Ruddlesden-Popper Sr2TiO4 (I4/mmm), at 4 GPa by revPBE -> computed E$_{gap}$ 2.1 eV [experiment: Sr2TiO4 (Ruddlesden-Popper n=1 layered perovskite, tetragonal, I4/mmm) at ambient pressure: band gap = 3.33 eV (powder, UV-Vis diffuse reflectance)]
PbSnO$_{2}$ (#99), +3.6% biaxial strain in the (001) plane by GW (G0W0@LDA) -> computed E$_{gap}$ 1.8 eV
W$_{2}$IrPt (#25) by WC -> computed E$_{gap}$ 0.0 eV
In2Al4N5Sb (P3m1), -1% biaxial strain in the (0001) plane by r2SCAN+rVV10 -> computed E$_{gap}$ 0.0 eV
Cs$_{2}$NaPb$_{3}$I$_{9}$ (#164) by HSE06 hybrid DFT -> computed E$_{gap}$ 2.0 eV
MoSBr (F-43m) by vdW-DF -> computed E$_{gap}$ 0.8 eV
Bi$_{4}$Te$_{3}$Se$_{3}$, nanosheet by GGA-PBE -> computed E$_{gap}$ 0.9 eV
LaVSe$_{2}$Te$_{2}$ (#187) by r2SCAN meta-GGA -> computed E$_{gap}$ 0.0 eV